DFT results

r2SCAN+D4 run on LiRh₂Bi₆ (R-3, no. 148) finished: net magnetic moment μ = 0.00 μB per atom
DFT-PBE run on Mg₂PdIn (Fm-3m, no. 225) finished: net magnetic moment μ = 0.00 μB per atom
r2SCAN+rVV10 run on Sr3GaN3 (P63/m) finished: net magnetic moment μ = 0.00 μB per atom
DFT-HSE06 run on La₂TaSbO₈ (I-4, no. 82) finished: net magnetic moment μ = 0.00 μB per atom
DFT-r2SCAN run on ThAsSe (P2₁/c, no. 14) finished: net magnetic moment μ = 0.00 μB per atom
r2SCAN+U run on CrRuCl₆ (P-31m, no. 162) (remark: the magnetic order is undecided) finished: net magnetic moment μ = 0.00 μB per atom
DFT-r2SCAN run on SrFeIO₆ (P312, no. 149) finished: net magnetic moment μ = 0.00 μB per atom
DFT-r2SCAN run on KTaSe3 (P21/c) finished: net magnetic moment μ = 0.00 μB per atom
DFT-r2SCAN run on ScB₂C₂ (Pbam, no. 55) finished: net magnetic moment μ = 0.00 μB per atom
r2SCAN+rVV10 run on NaMnF₄ (P2₁/c, no. 14) (remark: the magnetic order is undecided) finished: net magnetic moment μ = 0.67 μB per atom
DFT-r2SCAN run on YMn₆AlGe₅ (P-6m2, no. 187) finished: net magnetic moment μ = 0.00 μB per atom
rev-vdW-DF2 run on AsOCl₃ (Cmc2₁, no. 36) finished: net magnetic moment μ = 0.00 μB per atom
DFT-PBE run on L21 Rh₂MnGe finished: net magnetic moment μ = 1.19 μB per atom [observed: saturation moment per atom 1.155 μB (saturation magnetisation)]
DFT-PBE run on V₆Cr₃B₂C₇ (Amm2, no. 38) finished: net magnetic moment μ = 0.00 μB per atom
DFT-r2SCAN run on Ta2Ru4BeAs (P4/mmm) finished: net magnetic moment μ = 0.07 μB per atom
DFT-r2SCAN run on IrOsO₄ (I4₁md, no. 109) (remark: the magnetic order is undecided) finished: net magnetic moment μ = 0.00 μB per atom